Simulation summary

MACE-MPA-0 (machine-learned potential) gives tetragonal ordered Sr0.5Ca0.5NbO3 [P4/mmm] a cell volume per atom of 13.4 Å³/atom. SCAN predicts that tetragonal ordered Ba0.5Sr0.5HfO3 [P4/mmm] (P4/mmm order with 67% unlike pairs) (remark: doubtful: it includes the strain energy of another functional's geometry) has a total energy with respect to the Fm-3m-ordered phase of -2.192 meV atom⁻¹. GGA-PBE gives trigonal Mg2PBr [P3m1] a bulk elastic modulus of 47 GPa. r²SCAN predicts that rhombohedral VCr3Si4 [R3] (+2.4% biaxial strain in the (0001) plane) has a calculated E_gap of 0.00 eV. GGA-PBE gives MgCdZn4O6 [P2/m] (+1.6% biaxial strain in the (001) plane, other dimensions held) a strain energy Es of 6.206 meV atom⁻¹ and an average in-plane stress (tensile positive) of 5.446 GPa. LDA gives Ge3Si [P-6m2] (-1% uniaxial strain along [0001]) (remark: without LO-TO splitting) a highest optical phonon frequency at Γ of 472 cm-1. PET-MAD-S 1.6 (machine-learned potential) gives MgO [Fm-3m] (-3% uniaxial strain along [111]) a strain energy Es of 9.251 meV atom⁻¹ and a σ_uniaxial (tensile > 0) of -10.70 GPa. GGA-PBEsol predicts that monoclinic In2GeSiO7 [Cm] (-2% uniaxial strain along [100]) has an electron effective mass of 0.30 m0. r²SCAN+rVV10 gives a 2D form of ordered TiS0.5Se1.5 (on the lattice of Sn2SSe3) a calculated E_gap of 0.97 eV. GGA-PBEsol gives a 2D form of CdPb5O6 an electron affinity of 2.28 eV. r²SCAN+rVV10 predicts that BSb [P3m1] has a cell volume per atom of 18.2 Å³/atom. GGA-PBEsol gives trigonal Pb6SSe3Te2 [P3m1] (remark: without LO-TO splitting) a highest optical phonon frequency at Γ of 195 cm-1. GGA-PBEsol predicts that hexagonal ZrN (zirconium nitride) [P63/mmc] has a mean density of states in a window of roughly ±0.2 eV centred on EF of 0.274 states/eV per atom. HSE06@PBE predicts that monoclinic ordered Cd0.25Zn0.75S [Pm] has a calculated E_gap of 2.91 eV. As measured, Cd0.25Zn0.75S (alloy, P63mc) has a band gap of 3.2 eV (film, optical absorption). PET-MAD-S 1.6 (machine-learned potential) gives rock salt gallium arsenide [Fm-3m] a bulk elastic modulus of 82 GPa. When GaAs (cubic, F-43m) is measured, the bulk modulus is 75 GPa. rev-vdW-DF2 gives B4NAsSb2 [R3m] a mean density of states in a window of roughly ±0.2 eV centred on EF of 0.095 states/eV per atom.